Computed values

Compound & Space group & System & Method & Volume [A^3/atom] & experiment \\
\hline
ordered Ge$_{0.5}$Si$_{0.5}$O$_2$ & P2$_1$ & - & SevenNet-0 (machine-learned potential) & 15.5 & - \\
MgBeS$_4$ & P2$_1$/c & - & PET-MAD-S 1.6 (machine-learned potential) & 16.5 & - \\
AgCu$_7$O$_4$ & C2/m & +4.5% (001) biaxial strain & PBEsol & 13.3 & - \\
NaSb & P2$_1$/c & - & PBEsol & 29.1 & volume = 29.80 Å³/atom (diffraction) \\
Nb & Im-3m & +0.75% biaxial strain in the (001) plane & GFN1-xTB (tight binding) & 19.2 & unstrained Nb (Im-3m): volume = 17.98 Å³/atom (diffraction) \\
GeTi$_3$O$_8$ & Cmmm & - & SevenNet-l3i5 (machine-learned potential) & 10.5 & - \\
AgInAsCl & I2$_1$2$_1$2$_1$ & -2% (001) biaxial strain & PBE & 29.2 & - \\
RuGe & F-43m & - & PBEsol & 19.9 & - \\
GeHf2O6 & C222 & +2% biaxial strain in the (100) plane & CHGNet 0.3.0 (machine-learned potential) & 22.1 & - \\
chalcopyrite zinc germanium arsenide & - & +1% uniaxial deformation along [001] & PET-OMat-S (machine-learned potential) & 23.6 & unstrained ZnGeAs2 (I-42d): volume = 22.40 Å³/atom (diffraction) \\
PdNi3Ag2Sn2 & Pm & +0.75% biaxial strain in the (010) plane & revPBE & 16.2 & - \\
rock salt silver(I) bromide & - & - & SevenNet-l3i5 (machine-learned potential) & 25.1 & volume = 24.04 Å³/atom (diffraction) \\